{"formula": "TiYO3", "sg": "P3m1", "xc": "DFT-LDA", "magnetic moment per atom [μ_B/atom]": 0.14, "observed": "TiYO3 (phase not stated): saturation moment per atom 0.168 μB (4.2 K, b and c are easy axes, magnetization)"}
{"formula": "rhombohedral BiAlO3", "sg": "R3c", "xc": "PBE+D3(BJ)", "lowest optical phonon frequency at Γ (imaginary shown as negative) [cm-1]": 83.85, "average ε_∞": 6.175, "orientationally averaged refractive index in the long-wavelength limit": 2.485, "Δn (n_e − n_o)": -0.054}
{"formula": "ferroelectric LiTaO3", "sg": "R3c", "case": "+2.4% biaxial strain in the (11-20) plane, other dimensions held", "xc": "GGA-PBEsol", "directionally averaged hole effective mass (harmonic mean) [m_e]": 2.030, "strain energy per atom [meV/atom]": 11.13, "average in-plane stress (σ_xx + σ_yy)/2 (tensile > 0) [GPa]": 7.106}
{"formula": "TaTiRu3Co3", "sg": "P4mm", "case": "-1% biaxial strain in the (001) plane", "xc": "PET-OMat-S (machine-learned potential)", "strain energy per atom [meV/atom]": 1.919, "average in-plane stress (σ_xx + σ_yy)/2 (tensile > 0) [GPa]": -2.471}
{"formula": "zinc blende ZnSe", "sg": "F-43m", "xc": "r²SCAN", "mean atomic volume [Å³/atom]": 22.5, "observed": "volume 22.55 Å³/atom (diffraction)"}
{"formula": "Hf4S7Se", "sg": "R3m", "xc": "r²SCAN", "remark": "doubtful: it includes the strain energy of another functional's geometry", "enthalpy of formation [eV per atom]": -1.79}
{"formula": "Hf3CN2", "sg": "Cmcm", "xc": "vdW-DF-cx", "DOS within ~0.4 eV of E_F [states/eV per atom]": 0.241}
{"formula": "WVN2", "sg": "P6_3/mmc", "case": "+3.6% strain along [11-20], no Poisson relaxation", "xc": "LAK", "calculated E_gap [eV]": 0.00}
{"formula": "Cs2PdC2", "sg": "P-3m1", "case": "under an applied pressure of 2 GPa", "xc": "GW (G0W0 from LDA)", "calculated E_g^dir [eV]": 2.511}
{"formula": "AuBiTe2O8", "sg": "P2", "xc": "HSE06@PBE", "calculated E_g^dir [eV]": 2.095}
{"formula": "TbSeVO6", "sg": "P-31c", "xc": "PBE+U", "mean atomic volume [Å³/atom]": 12.4}
{"formula": "RhSb3", "sg": "Im-3", "xc": "GGA-PBEsol", "longitudinal wave speed c_L in a polycrystal [km/s]": 4.725, "shear sound speed (polycrystalline) [km/s]": 2.679, "elastic-constant Debye temperature T_D [K]": 304.5}
{"formula": "CeRu2Si2", "sg": "I4/mmm", "case": "-1.5% biaxial strain in the (001) plane", "xc": "GGA-PBEsol", "lowest optical phonon frequency at Γ (imaginary shown as negative) [cm-1]": 119.0}
{"formula": "collinsite (Ca2MgH4P2O10)", "case": "+2% biaxial strain parallel to (001)", "xc": "RPBE+D3", "remark": "doubtful", "directionally averaged hole effective mass (harmonic mean) [m_e]": 3.245}
{"formula": "RuSi2", "sg": "Fm-3m", "case": "fixed CoSi2 cell", "xc": "GGA-PBEsol", "DOS within ~0.2 eV of E_F [states/eV per atom]": 0.588, "mean Fermi velocity ⟨v_F⟩ [10⁵ m/s]": 6.463}
{"formula": "NbSiC2", "sg": "P3m1", "case": "-1.6% biaxial strain parallel to (0001)", "xc": "DFT-LDA", "DOS within ~0.4 eV of E_F [states/eV per atom]": 0.391}
{"formula": "S", "sg": "Pm-3m", "xc": "r²SCAN", "remark": "doubtful", "mean Fermi velocity ⟨v_F⟩ [10⁵ m/s]": 15.56}
{"formula": "Sc2Ge2O7", "sg": "Fd-3m", "xc": "rigid-ion Morse (force field)", "mean atomic volume [Å³/atom]": 10.4}
{"formula": "HfWN2", "sg": "P-6m2", "xc": "PET-OMAD-S (machine-learned potential)", "elastic constant C44 [GPa]": 153.5, "VRH Poisson's ratio": 0.301, "longitudinal wave speed c_L in a polycrystal [km/s]": 5.537, "shear sound speed (polycrystalline) [km/s]": 2.952, "elastic-constant Debye temperature T_D [K]": 447.0}
{"formula": "double perovskite Ba2CoMoO6", "case": "+2% biaxial strain parallel to (001)", "xc": "SCAN", "remark": "doubtful: the cells may differ in a second way, such as a distortion that only some of them made, so their differences needn't come from the stated change", "DOS within ~0.2 eV of E_F [states/eV per atom]": 0.301}
{"formula": "Co2PtPd5", "sg": "P4/mmm", "xc": "LDA (VWN)", "DOS within ~0.2 eV of E_F [states/eV per atom]": 1.536, "spin polarisation of the electronic states near the Fermi level [%]": -57.57, "max. atomic spin moment m_s [μB]": 1.986}
{"formula": "Hg2ZnTe3", "sg": "C2", "xc": "r²SCAN+D3(BJ)", "remark": "doubtful: it includes the strain energy of another functional's geometry", "enthalpy of formation [eV per atom]": -0.24}
{"formula": "Zn3TlPAs2", "sg": "P-6m2", "case": "+1% biaxial strain in the (0001) plane", "xc": "optB88-vdW", "DOS within ~0.2 eV of E_F [states/eV per atom]": 0.576, "strain energy per atom [meV/atom]": 1.637, "average in-plane stress (σ_xx + σ_yy)/2 (tensile > 0) [GPa]": 0.816}
{"formula": "VTi3Si3Ge", "sg": "Pm", "xc": "GGA-PBEsol", "ρ_calc [g/cc]": 5.058, "mean NN distance [Å]": 2.472, "a-axis lattice constant [Å]": 4.944, "cell parameter along the b axis [Å]": 3.639, "lattice parameter c [Å]": 6.413, "conventional-cell β [deg]": 90.73}